Calculated properties

At the GGA-PBEsol level, IrCoNi2Si4 in #6 shows a density of 8.064 g/cm³, a mean distance to the nearest neighbour of 2.293 Å, a lattice constant a of 5.249 Å, a lattice constant b of 3.204 Å, a lattice constant c of 5.888 Å and a β of the conventional cell of 90.02 °.
According to r²SCAN, PbSi5 in #156 has a density of 4.206 g/cm³, a mean distance to the nearest neighbour of 2.395 Å, a lattice constant a of 4.001 Å, a lattice constant c of 9.898 Å and a mean distance from the Pb site to its 4 nearest neighbours of 2.583 Å.
At the GGA-PBE level, SrBaZr2O6 in #38 shows a density of 5.630 g/cm³, a mean distance to the nearest neighbour of 2.235 Å, a lattice constant a of 8.398 Å, a lattice constant b of 5.940 Å, a lattice constant c of 5.953 Å and a mean distance from the Zr site to its 6 nearest neighbours of 2.102 Å.
According to PBE+D3(BJ), NbMoS3Se in #156 has a density of 5.438 g/cm³, a mean distance to the nearest neighbour of 2.453 Å, a lattice constant a of 3.251 Å, a lattice constant c of 12.14 Å and a mean distance from the Nb site to its 6 nearest neighbours of 2.507 Å.
According to GGA-PBEsol, antiperovskite Fe3ZnC has a density of 7.859 g/cm³, a mean distance to the nearest neighbour of 2.018 Å, a lattice constant a of 3.727 Å and a mean distance from the Fe site to its 2 nearest neighbours of 1.863 Å.
According to GGA-PBEsol, Pt4AgPdSn2 in #160 has a density of 15.58 g/cm³, a mean distance to the nearest neighbour of 2.739 Å, a lattice constant a of 4.521 Å, a lattice constant c of 22.26 Å and a mean distance from the Pt site to its first shell of neighbours of 2.879 Å.
According to GGA-PBEsol, PbFCl-type BaFI has a density of 5.652 g/cm³, a mean distance to the nearest neighbour of 2.957 Å, a lattice constant a of 4.596 Å, a lattice constant c of 7.879 Å and a mean distance from the I site to its 9 nearest neighbours of 3.593 Å. In experiments on it, a = 4.654 Å. In experiments on BaFI (P4/nmm), the density is 5.45 g/cm³ (Eu-doped).
At the GGA-PBE level, TlGa2Sb3 in #119 shows a density of 5.977 g/cm³, a mean distance to the nearest neighbour of 2.744 Å, a lattice constant a of 4.510 Å, a lattice constant c of 19.37 Å and a mean distance from the Sb site to its 4 nearest neighbours of 2.775 Å.
At the GGA-PBEsol level, Mg7Sn in #187 shows a density of 2.667 g/cm³, a mean distance to the nearest neighbour of 3.122 Å and a mean distance from the Sn site to its 12 nearest neighbours of 3.171 Å.
According to GGA-PBE, thiospinel CoNi2S4 in Fd-3m (-2% biaxial strain in the (100) plane) has a density of 4.978 g/cm³, a mean distance to the nearest neighbour of 2.163 Å, a shortest distance from Co to its first shell of neighbours of 2.119 Å, a longest distance from Co to its first shell of neighbours of 2.129 Å and a strain normal to the (100) plane of 1.991 %.
At the GGA-PBEsol level, Ba2NiWO6 in #225 shows a density of 7.926 g/cm³, a mean distance to the nearest neighbour of 2.127 Å, a lattice constant a of 8.010 Å and a mean distance from the Ni site to its 6 nearest neighbours of 2.072 Å. Measurements on it find a = 8.06 Å (powder, diffraction).
According to r²SCAN, δ-Ga2O3 has a density of 6.220 g/cm³, a mean distance to the nearest neighbour of 1.943 Å, a lattice constant a of 9.286 Å and a mean distance from the Ga site to its 6 nearest neighbours of 2.002 Å. As measured, Ga2O3 (Ia-3) has a = 9.255 Å (film, X-ray diffraction). As measured, Ga2O3 (α (corundum), R-3c) has a density of 6.4762 g/cm³ (297 K, X-ray density).
According to r²SCAN, Pb6S5Se in P-6m2 has a density of 6.233 g/cm³, a mean distance to the nearest neighbour of 2.916 Å, a lattice constant a of 5.051 Å, a lattice constant c of 17.87 Å and a mean distance from the Pb site to its 4 nearest neighbours of 2.927 Å.
At the rVV10 level, Ge2Au2Te5 in #164 shows a density of 7.994 g/cm³, a mean distance to the nearest neighbour of 2.955 Å, a lattice constant a of 4.266 Å, a lattice constant c of 15.51 Å and a mean distance from the Au site to its 6 nearest neighbours of 2.939 Å.
According to GGA-PBEsol, Sn2CSiO8 in #65 has a density of 5.116 g/cm³, a mean distance to the nearest neighbour of 1.663 Å, a lattice constant a of 6.282 Å, a lattice constant b of 7.225 Å, a lattice constant c of 5.799 Å and a mean distance from the C site to its 6 nearest neighbours of 2.024 Å.
At the GGA-PBE level, Heusler MnRh2Ge in Fm-3m shows a density of 9.868 g/cm³, a mean distance to the nearest neighbour of 2.631 Å, a lattice constant a of 6.077 Å and a mean distance from the Rh site to its 8 nearest neighbours of 2.631 Å. Experiment gives it a = 5.993 Å (L21, 298 K).
According to LDA, BeMg3Hg3Te7 in #160 has a density of 5.949 g/cm³, a mean distance to the nearest neighbour of 2.699 Å, a lattice constant a of 4.454 Å, a lattice constant c of 76.85 Å and a mean distance from the Te site to its first shell of neighbours of 2.734 Å.
According to PBE+D3(BJ), Zn3Pb5O8 in #99 has a density of 7.734 g/cm³, a mean distance to the nearest neighbour of 2.200 Å, a lattice constant a of 4.009 Å, a lattice constant c of 18.17 Å and a mean distance from the Pb site to its 4 nearest neighbours of 2.337 Å.
At the GGA-PBEsol level, RuCo in #65 shows a density of 10.77 g/cm³, a mean distance to the nearest neighbour of 2.507 Å, a lattice constant a of 2.691 Å, a lattice constant b of 4.334 Å, a lattice constant c of 4.231 Å and a shortest distance from Ru to another atom of 2.507 Å.
At the PBE+D3(BJ) level, BiSbTe3 in #8 shows a density of 7.462 g/cm³, a mean distance to the nearest neighbour of 2.943 Å, a lattice constant a of 15.37 Å, a lattice constant b of 4.278 Å, a lattice constant c of 9.684 Å and a β of the conventional cell of 94.12 °.
According to GGA-PBEsol, La2RuGaO6 in #123 has a density of 7.641 g/cm³, a mean distance to the nearest neighbour of 2.098 Å, a lattice constant a of 3.885 Å, a lattice constant c of 7.843 Å and a mean distance from the Ru site to its 6 nearest neighbours of 1.960 Å.
At the r²SCAN level, HfPt3Si4 in #6 shows a density of 11.33 g/cm³, a mean distance to the nearest neighbour of 2.469 Å, a lattice constant a of 5.666 Å, a lattice constant b of 3.633 Å, a lattice constant c of 6.236 Å and a β of the conventional cell of 90.59 °.
At the GGA-PBEsol level, FePt in #166 (alternating spin-up and spin-down (11-20) planes) shows a density of 15.48 g/cm³ and a mean distance to the nearest neighbour of 2.616 Å. Experiment gives FePt (P4/mmm) a density of 15.5 g/cm³ (equiatomic permanent-magnet alloy).
According to r²SCAN, HfNb3N4 in #12 has a density of 9.813 g/cm³, a mean distance to the nearest neighbour of 2.208 Å, a lattice constant a of 10.42 Å, a lattice constant b of 6.016 Å, a lattice constant c of 7.605 Å and a β of the conventional cell of 133.2 °.